According to r2SCAN, IrPt2Zn8 (space group Immm) has a volume per atom of 14.4 Å3/atom.

At the r2SCAN level, VRh5Pt6 (space group Immm) shows a volume per atom of 14.4 Å3/atom.

In experiments on LiSi2BO6 (P21), the volume is 11.12 Å³/atom (diffraction). According to r2SCAN, LiSi2BO6 (space group Ibam) has a volume per atom of 11.3 Å3/atom.

According to r2SCAN, Ni3PdPt (space group C2/m) has a volume per atom of 12.8 Å3/atom.

At the r2SCAN+U level, CaU3Ti8O24 (space group P-1) shows a volume per atom of 12.4 Å3/atom.

According to r2SCAN, ScMgZr (space group P4/nmm) has a volume per atom of 23.4 Å3/atom.

At the r2SCAN+rVV10 level, La3P2Te (space group P-3m1) shows a volume per atom of 29.5 Å3/atom.

At the r2SCAN+U level, KCoSbF6 (space group P3) shows a volume per atom of 14.9 Å3/atom.

According to r2SCAN+U, Fr2MnF6 (space group Fm-3m) has a volume per atom of 21.3 Å3/atom.

According to r2SCAN+rVV10, Rb3TeF (space group Pm-3m) has a volume per atom of 32.7 Å3/atom.

According to r2SCAN+rVV10, TlAgUSe3 (space group Cmcm) has a volume per atom of 26.8 Å3/atom.

In the lab, Sb2S3 (Pnma) shows a volume of 24.33 Å³/atom (225 K, diffraction). According to r2SCAN+rVV10, Sb2S3 (space group R-3m) has a volume per atom of 24.4 Å3/atom.

According to r2SCAN, Sc10Sb3As3 (space group P-62m) has a volume per atom of 21.2 Å3/atom.

According to r2SCAN+rVV10, K4Ba2GeP4 (space group Cc) has a volume per atom of 30.9 Å3/atom.

According to r2SCAN, Sc3MgIn (space group Cmcm) has a volume per atom of 23.1 Å3/atom.

According to r2SCAN, SnSiO3 (space group P2/c) has a volume per atom of 14.9 Å3/atom.

According to r2SCAN, Sc4Ni2RuGa (space group R-3m) has a volume per atom of 16.6 Å3/atom.

In experiments on GeO2 (P42/mnm), the volume is 9.26 Å³/atom (diffraction). According to r2SCAN, germanium dioxide (space group I-42d) has a volume per atom of 16.0 Å3/atom.

At the r2SCAN level, Ba7Sr2Ag2 (space group Cm) shows a volume per atom of 54.9 Å3/atom.

At the r2SCAN level, Zr2Co5ZnB2 (space group P4/mbm) shows a volume per atom of 11.5 Å3/atom.

At the r2SCAN+rVV10 level, CsNaHgSe2 (space group Cmme) shows a volume per atom of 32.4 Å3/atom.

At the r2SCAN level, Fr2TlPdF6 (space group Fm-3m) shows a volume per atom of 20.4 Å3/atom.

At the r2SCAN level, Zr2S (space group P63/mmc) shows a volume per atom of 20.4 Å3/atom.

At the r2SCAN+rVV10 level, YSc5Sb6 (space group C2/m) shows a volume per atom of 25.9 Å3/atom.